First-principles data

1. SnO (Pca21): r2SCAN+rVV10 cell volume per atom 19.0 Å³ per atom; vs measured: SnO (P4/nmm): volume = 17.46 Å³/atom (diffraction)
2. Au2CuGa2 (Fmm2, No. 42): DFT (r2SCAN) cell volume per atom 16.0 Å³ per atom
3. PtSn2 (P21/c, No. 14): DFT (PBEsol) cell volume per atom 22.8 Å³ per atom; vs measured: PtSn2 (Fm-3m): volume = 22.19 Å³/atom (diffraction)
4. Ta5VNi2 (P-4m2, No. 115): SOGGA cell volume per atom 15.3 Å³ per atom
5. Ta4RhGa (I422, No. 97): r2SCAN+rVV10 cell volume per atom 16.8 Å³ per atom
6. Hg2SeS (P21/m, No. 11): rev-vdW-DF2 cell volume per atom 26.1 Å³ per atom
7. Ir3Te2 (R32, No. 155): DFT (r2SCAN) cell volume per atom 20.1 Å³ per atom
8. Pt4In3Ga (Fmmm, No. 69): DFT (PBEsol) cell volume per atom 16.8 Å³ per atom
9. Bi6Se2S4Te3 (Cm, No. 8): rev-vdW-DF2 cell volume per atom 29.6 Å³ per atom
10. PbGeO4 (Pnc2, No. 30): DFT (PBEsol) cell volume per atom 11.5 Å³ per atom
11. AlGaS2Se (Cm, No. 8): BEEF-vdW cell volume per atom 23.8 Å³ per atom
12. PtAu4Ag (Cmc21, No. 36): EAM (force field) cell volume per atom 16.6 Å³ per atom